CoIrCl6 (C2, #5), two-dimensional (2D) nanosheet, 2 layers | HSE06 | E_vac − E_VBM 7.3 eV
ilmenite CdSnO3(11-20) slab (R-3, #148), 5.5 Å film | r²SCAN | E_vac − E_VBM 6.9 eV
W2S3Se (Cm), sheet, 3 layers | PBE (remark: doubtful) | E_vac − E_VBM 5.5 eV
HfNF(110) slab (F-43m, #216), 12.7 Å film | PBEsol | E_vac − E_VBM 5.0 eV
GeBi2S2Te2 (R3m, #160), two-dimensional (2D) nanosheet, 1 layer | rev-vdW-DF2 (remark: doubtful) | E_vac − E_VBM 5.8 eV
ilmenite MgSnO3(11-20) slab, 5.2 Å film | r2SCAN+D3(BJ) | E_vac − E_VBM 7.1 eV
zinc-blende GaP(110) slab, 5.8 Å film | r²SCAN | E_vac − E_VBM 5.6 eV; vs measured: ionisation energy 6.01 eV ((110) face)
GaS (P-6m2, #187), two-dimensional (2D) nanosheet, 1 layer | r2SCAN+rVV10 | E_vac − E_VBM 6.5 eV; vs measured: GaS (P63/mmc): ionisation energy 6.5 eV (ultraviolet photoemission in ultrahigh vacuum)
3C-SiC(110) slab (F-43m, #216), 7.7 Å film, hydrogen-capped | LDA | E_vac − E_VBM 5.3 eV
Sb2Se2Te (R-3m), sheet, 3 layers | PBE0@PBE | E_vac − E_VBM 5.4 eV
ordered SnS0.5Se1.5 (Pm, #6), two-dimensional (2D) nanosheet, 1 layer | PBE+D3(BJ) (remark: doubtful) | E_vac − E_VBM 6.0 eV
LaYO3(11-20) slab (P3m1, #156), 9.5 Å film | r²SCAN | E_vac − E_VBM 4.3 eV
InGaAlAs3(010) slab (Imm2, #44), 4.1 Å film | r²SCAN | E_vac − E_VBM 5.5 eV
ordered Cd0.5Zn0.5S(11-20) slab (P3m1, #156), 3.9 Å film | HSE06+D3(BJ) | E_vac − E_VBM 6.9 eV
SnBiSbTe4 (R-3m, #166), two-dimensional (2D) nanosheet, 1 layer | optB86b-vdW | E_vac − E_VBM 5.1 eV
A-type Lu2O3(10-11) slab (P-3m1, #164), 10.9 Å film | r²SCAN | E_vac − E_VBM 2.0 eV
ordered Si0.5Ge0.5(0001) slab (P6_3/mmc, #194), 6.4 Å film, hydrogen-capped | PBEsol | E_vac − E_VBM 4.7 eV
Mg2PCl(11-20) slab (P-6m2, #187), 6.7 Å film | PBE | E_vac − E_VBM 4.8 eV
Nb2O5, two-dimensional (2D) nanosheet | r²SCAN | E_vac − E_VBM 9.7 eV
zinc-blende InP(110) slab (F-43m, #216), 6.3 Å film | LDA | E_vac − E_VBM 5.4 eV; vs measured: ionisation energy 5.69 eV (zincblende, (110) face, 300 K, photoemission)
rutile HfO2(001) slab (P4_2/mnm, #136), 6.4 Å film | LDA | E_vac − E_VBM 6.9 eV
LaSO(110) slab (Cmce, #64), 13.4 Å film | PBEsol+D3(BJ) | E_vac − E_VBM 3.6 eV
Rb3Bi(0001) slab (P6_3/mmc, #194), 11.6 Å film | PBE | E_vac − E_VBM 2.2 eV
Cd2SeTe (R3m), (11-20) surface, 11.1 Å film | PBEsol | E_vac − E_VBM 5.4 eV
SnS2(001) slab (Fd-3m, #227), 7.9 Å film | PBE | E_vac − E_VBM 6.0 eV; vs measured: SnS2 (2H polytype, hexagonal layered, P-3m1): ionisation energy 6.44 eV (single crystal, (001) face, 300 K, XPS valence band and secondary electron cut-off)
ScGe2SbS5 (P3m1, #156), two-dimensional (2D) nanosheet, 1 layer | r²SCAN (remark: doubtful) | E_vac − E_VBM 6.5 eV
ordered PbS0.8Se0.2(010) slab (Immm, #71), 5.9 Å film | PBEsol | E_vac − E_VBM 4.4 eV
CaGaGeH(11-20) slab (P3m1, #156), 4.2 Å film | revPBE | E_vac − E_VBM 3.9 eV
InGaSSe (P3m1, #156), two-dimensional (2D) nanosheet, 1 layer | r2SCAN+D3(BJ) (remark: doubtful) | E_vac − E_VBM 6.1 eV
ordered W0.5Mo0.5Se2 (Pmma, #51), two-dimensional (2D) nanosheet, 1 layer | PBE | E_vac − E_VBM 5.2 eV
zinc-blende ZnTe(110) slab, 4.3 Å film | PBEsol | E_vac − E_VBM 5.3 eV; vs measured: ionisation energy 5.76 eV ((110) face)
rock-salt ScN(001) slab (Fm-3m, #225), 6.8 Å film | LDA | E_vac − E_VBM 3.9 eV